C16H28Cl2Pt (P-1): theory against experiment

Volume. Calculations give 8.25 Å³/atom with r²SCAN+rVV10. Experiment gives 8.94 Å³/atom (293 K, diffraction).